Calculated properties

C₆H₄ClN₃ [#2]
functional: B3PW91
calculated smallest direct gap: 4.145 eV

Li₃VO₄ [#217]
functional: DD-RSH-CAM
calculated smallest direct gap: 5.831 eV
expt.: Li3VO4 (Pmn21): optical gap = 3.87 eV (single crystal, UV-visible transmission edge)

rock-salt RbF [Fm-3m], +1% uniaxial strain along [110]
functional: GW (G₀W₀@PBEsol)
calculated smallest direct gap: 9.148 eV
expt.: unstrained RbF (NaCl structure, Fm-3m): band gap = 10.3 eV

InGa₅AsSb₅ [#156]
functional: PBEsol0
calculated smallest direct gap: 1.137 eV

K4CdCl6 [R-3c], +3% biaxial strain in the (0001) plane, other dimensions held
functional: HSE06
calculated smallest direct gap: 5.462 eV
strain-induced change in total energy: 4.964 meV per atom
avg. in-plane stress (+ = tension): 0.978 GPa

BeAs₂ [#15], (001)-plane biaxial strain: -1.6%
functional: rMS-RPBEl
calculated smallest direct gap: 0.593 eV

ZrO₂ [#137], +1.5% shear deformation between [001] and [110]
functional: HSE06
calculated smallest direct gap: 5.835 eV
strain-induced change in total energy: 0.238 meV per atom
shear stress: 0.451 GPa
expt.: ZrO2 (tetragonal, P42/nmc): smallest direct gap = 5.87 eV (film, nanostructure, 5 nm layers in Al2O3 nanolaminate, Al2O3 absorption subtracted, optical transmission and reflection)

AgNCO [Cmcm], at 6 GPa
functional: rev-vdW-DF2
calculated smallest direct gap: 1.884 eV

Pb₂UP₂O₁₀ [#12]
functional: HSE06
remark: doubtful: it relaxed to a cell whose proportions differ from the given one's by over 8%
calculated smallest direct gap: 4.695 eV
hole effective mass (harmonic mean over directions): 2.787 m₀

Ca₂TaN₃ [#12]
functional: PBEsol
calculated smallest direct gap: 1.349 eV

CdIn2O4 [P-42m]
functional: DD-r2SCANH
calculated smallest direct gap: 2.616 eV

Sc2AlGaN4 [Pm], at 20 GPa
functional: SCAN+rVV10
calculated smallest direct gap: 2.313 eV

C₄H₄AlI₃N₂ [#2], in the unit cell of C₄H₄GaI₃N₂
functional: LDA
calculated smallest direct gap: 2.015 eV

CdZn₂O₃ [#156]
functional: revPBE0
calculated smallest direct gap: 1.854 eV

BaAl₂Zr₂O₈ [#147]
functional: HSEsol
calculated smallest direct gap: 5.957 eV
hole effective mass (harmonic mean over directions): 4.213 m₀

CSe₂ [#62]
functional: LDA
calculated smallest direct gap: 2.607 eV

BiTeF [#156]
functional: HSE06+D3
calculated smallest direct gap: 1.833 eV
median of the optical transition energies: 4.551 eV

GaIn5As3Sb3 [Pmm2], +2.4% uniaxial strain along [100]
functional: PBEsol
remark: doubtful: the gap is so narrow that the bands may be crossed or inverted
calculated smallest direct gap: 0.026 eV

CsCaSbCl₆ [#149], (0001)-plane biaxial strain: +1%
functional: HSE06
calculated smallest direct gap: 4.454 eV
median of the optical transition energies: 9.102 eV
strain-induced change in total energy: 0.542 meV per atom
avg. in-plane stress (+ = tension): 0.274 GPa

YLuSc2O6 [P-3m1]
functional: CAM-B3LYP
calculated smallest direct gap: 8.094 eV

K2NiF4-type Ba₂SnO₄
functional: DD-RSH-CAM
calculated smallest direct gap: 5.977 eV

Au₂AlGaSSe₃ [#1]
functional: evGW0@r2SCAN
calculated smallest direct gap: 2.777 eV

ZnHgSSe [#156], (101̄0)-plane biaxial strain: -1.5%
functional: HSE06
calculated smallest direct gap: 1.239 eV
hole effective mass (harmonic mean over directions): 0.286 m₀
strain-induced change in total energy: 3.596 meV per atom
avg. in-plane stress (+ = tension): -1.479 GPa

PbB₂S₄ [#97], in the unit cell of PbB₂Se₄
functional: RS-DDH
calculated smallest direct gap: 3.210 eV